{"compound": "YSc4N5", "space_group": "I4/m", "method": "DFT-PBEsol", "volume [Å³ per atom]": 11.8}
{"compound": "ZnSnS2", "space_group": "P-6m2", "method": "DFT (LDA)", "calculated band gap [eV]": 0.55}
{"compound": "RbNaBi2F8", "space_group": "P2/m", "method": "DFT-PBEsol", "mean electronic relative permittivity": 2.735}
{"compound": "ferroelectric NaNO2", "method": "PBEsol+D3", "lowest optical phonon at the zone centre (negative if imaginary) [cm⁻¹]": 133.9}
{"compound": "Li4PbSe2I2", "space_group": "P4/mmm", "system": "+3.6% uniaxial strain along [100]", "method": "PET-MAD-S 1.6 (machine-learned potential)", "volume [Å³ per atom]": 28.1}
{"compound": "NaPF6", "space_group": "R-3", "method": "DFT (LDA)", "elastic constant C33 [GPa]": 71.28, "elastic constant C44 [GPa]": 26.60, "Poisson's ratio (Hill average)": 0.321, "longitudinal speed of sound in a polycrystal [km/s]": 4.618, "transverse speed of sound in a polycrystal [km/s]": 2.369, "elastic Debye temperature [K]": 359.9}
{"compound": "Ti3Se2O4", "space_group": "C2", "method": "WC", "remark": "doubtful", "mean electron mass [electron masses]": 1.42}
{"compound": "Ru4Pt2NiAl7", "space_group": "P4mm", "system": "+2.4% uniaxial strain along [110]", "method": "DFT-r2SCAN", "volume [Å³ per atom]": 13.5}
{"compound": "ZrCr3N4", "space_group": "Cmmm", "method": "DFT-PBE", "largest spin moment on one atom [μB]": 2.679}
{"compound": "TiWAl4", "space_group": "Amm2", "method": "DFT-PBE", "lattice constant a [Å]": 4.049, "lattice constant b [Å]": 3.852, "lattice constant c [Å]": 11.96, "density [g/cm³]": 6.048, "mean distance to the nearest neighbour [Å]": 2.689}
{"compound": "Cu2HgSiS4", "space_group": "I-4", "method": "PET-MAD-S 1.6 (machine-learned potential)", "lowest optical phonon at the zone centre (negative if imaginary) [cm⁻¹]": 46.20}
{"compound": "NbMoSe2Te2", "space_group": "P-6m2", "method": "PBE+D3(BJ)", "energy of formation [eV per atom]": -0.50}
{"compound": "FePtNi6", "space_group": "P4/mmm", "system": "+1% biaxial strain in the (110) plane, other dimensions held", "method": "DFT-PBEsol", "density of states within about 0.2 eV of the Fermi level [states/eV per atom]": 1.266, "spin polarisation near the Fermi level [%]": -63.42, "largest spin moment on one atom [μB]": 2.836, "energy relative to the unstrained cell [meV/atom]": 3.425, "mean in-plane stress, positive in tension [GPa]": 5.166}
{"compound": "monoclinic WO3", "space_group": "P21/c", "system": "-0.8% biaxial strain in the (001) plane", "method": "DFT-PBEsol", "remark": "doubtful", "mean electron mass [electron masses]": 0.42, "measured": "unstrained WO3 (P21/c): electron mass = 0.9 m_e (298 K, approximate value)"}
{"compound": "ZnGeSe2", "system": "sheet", "method": "DFT (LDA)", "remark": "doubtful: it includes the strain energy of another functional's geometry", "energy of formation [eV per atom]": -0.24}
{"compound": "ordered GaSe0.75S0.25", "space_group": "P3m1", "method": "r2SCAN+D4", "calculated band gap [eV]": 1.53}
{"compound": "Ba2NbPbO6", "space_group": "P4/mmm", "method": "SCAN", "remark": "doubtful: it includes the strain energy of another functional's geometry", "energy of formation [eV per atom]": -2.62}
{"compound": "ordered HgS0.6Se0.2Te0.2", "space_group": "R3m", "system": "-4.5% biaxial strain in the (0001) plane", "method": "DFT-PBEsol", "energy relative to the unstrained cell [meV/atom]": 29.82, "mean in-plane stress, positive in tension [GPa]": -3.742}
{"compound": "Ga2AsCl", "space_group": "Pmn21", "system": "+1% biaxial strain in the (001) plane", "method": "PET-MAD-S 1.6 (machine-learned potential)", "lowest optical phonon at the zone centre (negative if imaginary) [cm⁻¹]": 43.33}
{"compound": "InTaO4", "space_group": "Cmmm", "method": "DFT-PBE", "volume [Å³ per atom]": 12.7, "measured": "InTaO4 (P2/c): volume = 11.98 Å³/atom (diffraction)"}
{"compound": "NaTaO3", "space_group": "Cmcm", "method": "GLLB-SC", "calculated band gap [eV]": 6.70, "measured": "NaTaO3 (perovskite, Pnma): band gap = 4.0 eV (powder, diffuse reflectance)"}
{"compound": "Ca3AsPO8", "space_group": "R3m", "method": "PET-OMAD-S (machine-learned potential)", "volume [Å³ per atom]": 12.0}
{"compound": "Ba2TiSiO6", "space_group": "Fm-3m", "method": "DFT-HSE06", "calculated band gap [eV]": 3.75}
{"compound": "SnSSe", "system": "two-dimensional crystal", "method": "RPBE", "remark": "doubtful", "ionization potential [eV]": 6.08}
{"compound": "ordered SnS1.25Se0.75", "space_group": "P3m1", "system": "+1.6% biaxial strain in the (0001) plane", "method": "HSE06@PBE", "calculated smallest direct gap [eV]": 1.610, "measured": "unstrained SnS1.25Se0.75 (alloy, P-3m1): optical gap = 1.71 eV (300 K, piezoreflectance)"}
{"compound": "ScGaN2", "space_group": "P3m1", "system": "+1.5% biaxial strain in the (11-20) plane", "method": "DFT-PBEsol", "strain normal to the (11-20) plane [%]": -1.279}
{"compound": "Li2VNbO6", "space_group": "Amm2", "method": "DFT-HSE06", "calculated smallest direct gap [eV]": 3.770}
{"compound": "ordered Mg0.5Cd0.25Zn0.25O", "space_group": "P3m1", "system": "+2.4% biaxial strain in the (11-20) plane", "method": "DFT-PBE", "remark": "doubtful", "mean electronic relative permittivity": 4.479, "long-wavelength refractive index (mean over directions)": 2.116}
{"compound": "ordered In0.25Ga0.75P0.75Sb0.25", "space_group": "Pmm2", "method": "optB88-vdW", "energy of formation [eV per atom]": -0.26}
{"compound": "Fe2PdPt3Ni2", "space_group": "Pmmm", "method": "TPSS", "density of states within about 0.2 eV of the Fermi level [states/eV per atom]": 0.807, "spin polarisation near the Fermi level [%]": -54.35, "largest spin moment on one atom [μB]": 3.171}
{"compound": "ZrSn3S8", "system": "two-dimensional crystal", "method": "DFT (LDA)", "ionization potential [eV]": 6.79}
{"compound": "ordered In0.5Ga0.25Al0.25N", "space_group": "Pm", "system": "-2% uniaxial strain along [001]", "method": "DFT-PBEsol", "energy relative to the unstrained cell [meV/atom]": 3.349, "uniaxial stress, positive in tension [GPa]": -3.947}